With HSE, we obtain for orthorhombic HoRhO<sub>3</sub> (remark: 4f levels left out) a calculated min. direct gap of 2.70 eV and a calculated E<sub>gap</sub> with SO coupling of 2.68 eV.
With r²SCAN, we obtain for orthorhombic LiGe<sub>2</sub>N<sub>3</sub> [Cmc2<sub>1</sub>, #36] a calculated min. direct gap of 3.48 eV. When it is measured, the band gap is 4.16 eV.
With r2SCANh, we obtain for R-niobium(V) oxide [C2/m, #12] a calculated min. direct gap of 4.26 eV, a calculated E<sub>gap</sub> with SO coupling of 3.60 eV, a volumetric mass density of 4.53 g/cm^3 and an energy relative to competing phases of -74 meV per atom. Measurements on Nb2O5 (orthorhombic, Pbam) find a band gap of 3.5 eV. Measurements on Nb2O5 (phase not stated) find a band gap of 3.4 eV (approximate) and a density of 4.47 g/cm³ (theoretical (fully dense)).
With HSE, we obtain for orthorhombic ScAsTe [Pnma, #62] a calculated min. direct gap of 0.60 eV.
With HSE, we obtain for rhombohedral CaSn<sub>4</sub>Te<sub>5</sub> [R-3m, #166] a calculated min. direct gap of 0.57 eV and a calculated E<sub>gap</sub> with SO coupling of 0.34 eV.
Calculations on orthorhombic ZnGeAsP [I2<sub>1</sub>2<sub>1</sub>2<sub>1</sub>, #24] with HSE yield a calculated min. direct gap of 1.63 eV, a volumetric mass density of 4.73 g/cm^3 and an energy relative to competing phases of 7 meV per atom.
With HSE, we obtain for tetragonal Mg<sub>2</sub>CdZn<sub>2</sub>Te<sub>5</sub> [I-4m2, #119] a calculated min. direct gap of 2.26 eV and a calculated E<sub>gap</sub> with SO coupling of 1.97 eV.
Calculations on RaY2NiO5 [Immm] with HSE yield a calculated min. direct gap of 4.13 eV.
Calculations on orthorhombic Rb<sub>2</sub>Sn<sub>3</sub>O<sub>7</sub> [Pnma, #62] with HSE yield a calculated min. direct gap of 3.45 eV, a calculated E<sub>gap</sub> with SO coupling of 3.45 eV, a volumetric mass density of 5.97 g/cm^3 and an energy relative to competing phases of -31 meV per atom.
Calculations on trigonal TlTaTeO<sub>6</sub> [P312, #149] with HSE yield a calculated min. direct gap of 2.83 eV, a volumetric mass density of 6.57 g/cm^3 and an energy relative to competing phases of 69 meV per atom.
With HSE, we obtain for trigonal SrRu<sub>2</sub>O<sub>6</sub> [P-31m, #162] a calculated min. direct gap of 2.48 eV and a calculated E<sub>gap</sub> with SO coupling of 2.32 eV. Experiment gives it a band gap of 0.4 eV (single crystal, 10 K, Ru L3 RIXS).
With HSE, we obtain for triclinic CuZnW<sub>2</sub>O<sub>8</sub> [P-1, #2] a calculated min. direct gap of 3.45 eV and a calculated E<sub>gap</sub> with SO coupling of 3.33 eV.
With HSE, we obtain for RaGa4O7 [Pnma] a calculated min. direct gap of 4.47 eV and a calculated E<sub>gap</sub> with SO coupling of 4.44 eV.
Calculations on Lu2Si2O7 [C2/m] with HSE yield a calculated min. direct gap of 6.51 eV, a volumetric mass density of 6.20 g/cm^3 and an energy relative to competing phases of -19 meV per atom. Measurements on it find an optical gap of 7.15 eV (10 K, exciton peak in synchrotron VUV luminescence excitation) and a density of 6.23 g/cm³ (thortveitite type, monoclinic).
With HSE06+D3, we obtain for rhombohedral SnGe<sub>4</sub>Te<sub>4</sub>Se [R3m, #160] a calculated min. direct gap of 0.77 eV, a volumetric mass density of 6.32 g/cm^3 and an energy relative to competing phases of 13 meV per atom.
Calculations on alpha-strontium metasilicate [C2/c, #15] with HSE yield a calculated min. direct gap of 6.48 eV and a calculated E<sub>gap</sub> with SO coupling of 6.42 eV.
Calculations on orthorhombic Sr<sub>2</sub>PdO<sub>3</sub> [Immm, #71] with r²SCAN yield a calculated min. direct gap of 0.93 eV and a calculated E<sub>gap</sub> with SO coupling of 0.57 eV.
Calculations on SrLaMgRuO6 [P21] with HSE yield a calculated min. direct gap of 2.59 eV and a calculated E<sub>gap</sub> with SO coupling of 2.49 eV.
With r2SCAN+U, we obtain for γ-Fe<sub>2</sub>WO<sub>6</sub> a calculated min. direct gap of 2.04 eV and a calculated E<sub>gap</sub> with SO coupling of 2.03 eV.
Calculations on rutile MnF2 [P42/mnm] with HSE yield a calculated min. direct gap of 4.87 eV. Experimentally, it has a band gap of 9.0 eV (rutile).
With HSE, we obtain for tetragonal terbium vanadate (TbVO<sub>4</sub>) [I4<sub>1</sub>/amd, #141] (remark: 4f levels left out) a calculated min. direct gap of 4.49 eV and a calculated E<sub>gap</sub> with SO coupling of 4.49 eV.
Calculations on Li4VO4F [P21] with HSE yield a calculated min. direct gap of 5.88 eV.
Calculations on luzonite-type InGa3P4 [P-43m] with HSE yield a calculated min. direct gap of 2.08 eV.
Calculations on cubic boron arsenide with HSE yield a calculated min. direct gap of 4.11 eV and a calculated E<sub>gap</sub> with SO coupling of 1.75 eV. Measurements on it find a smallest direct gap of 4.12 eV (298 K, ellipsometry) and a band gap of 1.82 eV (cubic (zinc blende), single crystal, 300 K, UV-visible absorption).